We ran r2SCAN on LaZn5 (P6/mmm, No. 191) and found that its electronic DOS in a window of about ±0.2 eV centered on the Fermi energy is 0.356 states/eV per atom.
We ran LDA on half-Heusler ZrRuSb and found that its electronic DOS in a window of about ±0.2 eV centered on the Fermi energy is 1.353 states/eV per atom and its average band velocity magnitude at E_F is 2.807 10⁵ m/s.
We ran PBE on Ti2ScN (P63/mmc, No. 194) and found that its electronic DOS in a window of about ±0.2 eV centered on the Fermi energy is 1.099 states/eV per atom.
We ran LDA on SiC (P63/mmc, No. 194) and found that its electronic DOS in a window of about ±0.2 eV centered on the Fermi energy is 0.107 states/eV per atom.
When HfTaC2 (P4/nmm) is calculated with PBE, the electronic DOS in a window of about ±0.2 eV centered on the Fermi energy is 0.275 states/eV per atom.
When B2 AuZn (ε = +1% along [111], all other strain components zero) is calculated with PBE, the electronic DOS in a window of about ±0.2 eV centered on the Fermi energy is 0.238 states/eV per atom, the average band velocity magnitude at E_F is 15.36 10⁵ m/s, the orientationally averaged unscreened plasma frequency is 9.425 eV, the in-plane Drude plasma frequency is 9.395 eV, the c-axis unscreened plasma energy is 9.483 eV and the product of resistivity and electron mean free path, averaged over directions is 8.414 10⁻¹⁶ Ω m².
When δ′-LiAl3 (Pm-3m, No. 221) is calculated with PBE, the electronic DOS in a window of about ±0.2 eV centered on the Fermi energy is 0.314 states/eV per atom and the average band velocity magnitude at E_F is 12.03 10⁵ m/s.
In experiments on Li (Im-3m) at ambient pressure, the plasma energy is 6.4 eV (Drude fit to optical data). When bcc Li (at 0.5 GPa) is calculated with PBEsol, the electronic DOS in a window of about ±0.2 eV centered on the Fermi energy is 0.476 states/eV per atom, the average band velocity magnitude at E_F is 8.345 10⁵ m/s, the orientationally averaged unscreened plasma frequency is 6.797 eV and the product of resistivity and electron mean free path, averaged over directions is 9.200 10⁻¹⁶ Ω m².
When Be (P63/mmc, No. 194) (at 2.5 GPa) is calculated with PBE+D3, the electronic DOS in a window of about ±0.2 eV centered on the Fermi energy is 0.057 states/eV per atom, the orientationally averaged unscreened plasma frequency is 5.808 eV, the in-plane Drude plasma frequency is 6.229 eV, the c-axis unscreened plasma energy is 4.857 eV, the product of resistivity and electron mean free path, averaged over directions is 18.66 10⁻¹⁶ Ω m² and the ab-plane ρ × λ is 16.57 10⁻¹⁶ Ω m².
We ran PBE on Cd2SnSSe2 (I4mm) (remark: doubtful) and found that its electronic DOS in a window of about ±0.2 eV centered on the Fermi energy is 0.146 states/eV per atom.
When AlB2-type TiB2 is calculated with PBE+SOC, the electronic DOS in a window of about ±0.2 eV centered on the Fermi energy is 0.132 states/eV per atom.
When hexagonal Ag2O is calculated with PBEsol, the electronic DOS in a window of about ±0.2 eV centered on the Fermi energy is 0.630 states/eV per atom, the average band velocity magnitude at E_F is 3.842 10⁵ m/s, the Voigt–Reuss–Hill shear modulus is 28.83 GPa, the Young's modulus (Voigt–Reuss–Hill average) is 80.32 GPa, the elastic tensor component C11 is 149.4 GPa and the elastic tensor component C12 is 87.28 GPa.
When WSiC2 (P-4m2, No. 115) is calculated with revPBE, the electronic DOS in a window of about ±0.2 eV centered on the Fermi energy is 0.471 states/eV per atom.
When Ta3HfC4 (P4/mmm) (on the lattice of Ta3TiC4) is calculated with PBE, the electronic DOS in a window of about ±0.2 eV centered on the Fermi energy is 0.296 states/eV per atom.
We ran PBEsol on In2BPSb2 (I-4m2) (remark: doubtful) and found that its electronic DOS in a window of about ±0.2 eV centered on the Fermi energy is 0.096 states/eV per atom.
When B2 RhAl (Pm-3m, No. 221) (ε = -1.5% along [111], all other strain components zero) is calculated with r2SCAN, the electronic DOS in a window of about ±0.2 eV centered on the Fermi energy is 0.229 states/eV per atom, the average band velocity magnitude at E_F is 5.767 10⁵ m/s, the orientationally averaged unscreened plasma frequency is 4.993 eV, the in-plane Drude plasma frequency is 4.994 eV, the c-axis unscreened plasma energy is 4.991 eV and the product of resistivity and electron mean free path, averaged over directions is 17.37 10⁻¹⁶ Ω m².